Simulation summary

HfTa₂C₃ (No. 11) by PBE (remark: doubtful: it includes the strain energy of another functional's geometry) → energy of formation -0.80 eV per atom
W2SSeTe2 (P3m1) by rev-vdW-DF2 → volume 22.2 Å³ per atom
TaS₂, free-standing 2D crystal, +1% biaxial strain in its plane by PBEsol (remark: without LO-TO splitting) → top optical phonon 390 cm⁻¹
PdNi₇Si₈ (No. 8), -3% biaxial strain in the (001) plane by PBEsol → computed band gap 0.00 eV
TaOS (Cmmm) by MACE-MPA-0 (machine-learned potential) (remark: without LO-TO splitting) → top optical phonon 569 cm⁻¹
MoNbSe₂Te₂ (No. 156) by r2SCAN+D3(BJ) → density of states within about 0.2 eV of the Fermi level 0.525 states/eV per atom
Fe₃Ni₃AlSb (No. 38), -1.5% biaxial strain in the (001) plane by SevenNet-l3i5 (machine-learned potential) → energy relative to the unstrained cell 3.548 meV/atom, mean in-plane stress, positive in tension -3.082 GPa
HgSiNP (No. 156) by MACE-MPA-0 (machine-learned potential) → elastic constant C44 22.49 GPa, Poisson's ratio (Hill average) 0.370, longitudinal speed of sound in a polycrystal 4.561 km/s, transverse speed of sound in a polycrystal 2.070 km/s, elastic Debye temperature 266.0 K
zinc-blende GeC by r2SCAN → computed band gap 1.90 eV
tetragonal Pt₂Si by PBE → volume 15.8 Å³ per atom [lab value: volume 15.49 Å³/atom (diffraction)]
Co₄NiSi₁₀ (No. 139) by PBE (remark: doubtful: it includes the strain energy of another functional's geometry) → energy of formation -0.45 eV per atom
TaMoS₃Se (No. 156), -2% uniaxial strain along [1-100] by LDA → volume 18.0 Å³ per atom